DFT results

Au3CsSe2 [P-3m1], (10-10) plane strained biaxially by -2.25%
functional: HSE06@PBE
computed direct band gap: 2.173 eV

SnBrI [P3m1]
functional: GW (G0W0 from LDA)
computed direct band gap: 2.833 eV

magnesite (MgCO3) [R-3c], +1% biaxial strain in the (0001) plane
functional: optB88-vdW
computed direct band gap: 5.445 eV

4H-SiC [P63mc], at 2 GPa
functional: r2SCAN meta-GGA
computed direct band gap: 3.797 eV
measured: SiC (3C, F-43m) at ambient pressure: smallest direct gap 5.8 eV (X5v-X1c critical point transition, assigned with band calculation, reflectivity)

Mg2ZnO3 [P-3m1], +2% uniaxial strain along [0001]
functional: r2SCAN meta-GGA
computed direct band gap: 3.581 eV

GeSi5 [P2/m]
functional: HSE06@PBE
computed direct band gap: 1.241 eV

NiLiO6Cl [P312], (11-20) plane strained biaxially by +1%
functional: DFT (PBE)
computed direct band gap: 1.237 eV

hexagonal chromium disilicide
functional: HSE06 hybrid DFT
computed direct band gap: 1.599 eV
measured: smallest direct gap 0.67 eV (optical absorption)

HfZnF6 [Fm-3m], (110) plane strained biaxially by -3.6%
functional: DFT (PBEsol)
computed direct band gap: 6.628 eV

Ge3Si3N8 [R3], (0001) plane strained biaxially by -3%
functional: DFT (PBEsol)
computed direct band gap: 3.401 eV

platinum disulphide [P-3m1], (0001) plane strained biaxially by +2%
functional: r2SCAN+rVV10
remark: doubtful: it relaxed to a cell whose proportions differ from the given one's by over 8%
computed direct band gap: 1.172 eV

SnZrSe4 [P-3m1], (0001) plane strained biaxially by -2%
functional: rev-vdW-DF2
remark: doubtful: the gap is so narrow that the bands may be crossed or inverted
computed direct band gap: 0.817 eV

KSbS2 [R-3m]
functional: GW (G0W0 from PBE)
computed direct band gap: 2.026 eV
measured: KSbS2 (C2/c): band gap 1.67 eV (polycrystal, 300 K, database entry flagged as not calculated)

HgZnSnTe3 [Imm2]
functional: HSE06@PBE
computed direct band gap: 1.006 eV

Al2AsSb [R3m]
functional: HSE06@PBE
computed direct band gap: 0.947 eV

pyrite-type silicon(IV) oxide, under 8 GPa pressure
functional: HSE06@PBE
computed direct band gap: 6.420 eV
measured: SiO2 (P42/mnm) at ambient pressure: optical gap 8.75 eV (single crystal, 290 K, optical absorption threshold)